DFT results

1. Ca3Pt3CuAs4 (Pmmm, No. 47): DFT (r2SCAN) density ρ 8.21 g/cm^3, energy above the convex hull of competing phases 53 meV/atom, cohesive energy Ec 4.46 eV atom⁻¹, total density of states (TDOS) at EF 0.23 per eV per atom
2. SrZn2P2 (P-3m1, No. 164): DFT (r2SCAN) density ρ 4.55 g/cm^3, energy above the convex hull of competing phases -98 meV/atom, cohesive energy Ec 3.14 eV atom⁻¹
3. LaGe3 (P6_3/mmc, No. 194), spin-restricted: DFT-PBE calculated band gap 0.0 eV
4. lutetium oxychloride (Pmmn, No. 59): hybrid DFT (HSE06) calculated band gap 6.7 eV
5. Sm2CrN3 (Immm, No. 71): DFT-PBE (remark: 4f moments left out) net spin moment 0.0 μB per atom
6. Mn2Fe8C (Cmmm, No. 65): DFT (r2SCAN) V/N 12 Å³/atom
7. SrMnCuGe2 (P42/mmc): DFT (r2SCAN) V/N 19 Å³/atom
8. Rb3NbSe4 (P-42_1c, No. 114): DFT-PBE density ρ 3.63 g/cm^3, energy above the convex hull of competing phases -164 meV/atom, cohesive energy Ec 3.60 eV atom⁻¹
9. Cu2PtCl6 (C2/m, No. 12): r²SCAN+rVV10 modulus of rigidity (G) 10 GPa, Young's modulus (Y) 25 GPa
10. magnesium metaborate (C2, No. 5): DFT (r2SCAN) net spin moment 0.0 μB per atom
11. barium hydride (P4_2/mnm, No. 136): DFT (r2SCAN) high-frequency dielectric constant ε∞ (r2SCAN) 3.06
12. Li3Ni4IrGa2 (R-3m, No. 166): DFT (r2SCAN) V/N 11 Å³/atom
13. Li10Zn2O7 (P-1, No. 2): DFT (r2SCAN) V/N 9 Å³/atom
14. hexagonal CsNiF3 (P63/mmc): r²SCAN+U+rVV10 (remark: the magnetic order is undecided) maximum local magnetic moment 1.73 Bohr magnetons, saturation magnetisation μ_0M_s 0.27 T, energy advantage of parallel spin alignment over the best alternative arrangement 0.0 meV per magnetic atom [experiment: ordered moment = 2.26 μB (for Ni, neutron diffraction); CsNiF3 (phase not stated): saturation moment per atom = 0.12 μB (4.2 K, not the form ordering near 2.7 K)]
15. Na2HfS3 (C2/m, No. 12): DFT (r2SCAN) E_form -1.7 eV atom⁻¹
16. Ba2MnTeO6 (Fm-3m, No. 225), transition: Néel: r²SCAN linear response, mean field mean-field Néel temperature T_N from linear-response theory 93 K
17. ThMgAg2 (Fm-3m, No. 225): DFT (r2SCAN) V/N 23 Å³/atom
18. hafnium diarsenide (Pnma, No. 62): DFT (r2SCAN) density ρ 9.67 g/cm^3, energy above the convex hull of competing phases -29 meV/atom, cohesive energy Ec 4.88 eV atom⁻¹, total density of states (TDOS) at EF 0.09 per eV per atom
19. Cs4BeAs2 (R-3m, No. 166): DFT-PBE net spin moment 0.0 μB per atom
20. chromium(II) sulfide (Cccm, No. 66): r²SCAN+rVV10 E_form -0.8 eV atom⁻¹ [experiment: CrS (phase not stated): formation enthalpy = -155.64 kJ/mol (298 K)]
21. Ba2EuNiTa2O9 (P-3m1, No. 164): r²SCAN+U (remark: the magnetic order is undecided) net spin moment 0.0 μB per atom
22. ZnNiMnO4 (Imma): DFT (r2SCAN) density ρ 5.73 g/cm^3, energy above the convex hull of competing phases 18 meV/atom, cohesive energy Ec 4.69 eV atom⁻¹
23. NbVBr2Cl2 (P-1): r²SCAN+U+rVV10 density ρ 4.38 g/cm^3, energy above the convex hull of competing phases 119 meV/atom
24. NiMn2F6 (P-31m, No. 162): r²SCAN+U bulk modulus B 100 GPa
25. CaIn2S4 (P3m1): DFT (r2SCAN) calculated smallest direct band-gap energy Eg,dir 0.68 eV [experiment: CaIn2S4 (Fd-3m): band gap = 1.98 eV]
26. FeBe2H6 (Fm-3m): DFT (r2SCAN) E_form 0.1 eV atom⁻¹
27. GdTi2Os4B (P2/m, No. 10): DFT (r2SCAN) maximum local magnetic moment 7.02 Bohr magnetons, saturation magnetisation μ_0M_s 0.69 T, absolute DOS spin polarization at EF 1 %, energy advantage of parallel spin alignment over the best alternative arrangement 2 meV per magnetic atom
28. verbeekite (palladium diselenide): r²SCAN+rVV10 E_form -0.3 eV atom⁻¹
29. LaOsPO (P4/nmm, No. 129): DFT (r2SCAN) calculated band gap 0.0 eV
30. CaCu3Ti4O12 (Im-3): a test of r²SCAN's magnetic order (no splitting calculated) HSE06 mean altermagnetic band splitting 0.000 eV
31. BiAu3S3 (R3c, No. 161): DFT (r2SCAN) net spin moment 0.0 μB per atom
32. Ta3As2Te2 (R3m, No. 160): DFT (r2SCAN) V/N 22 Å³/atom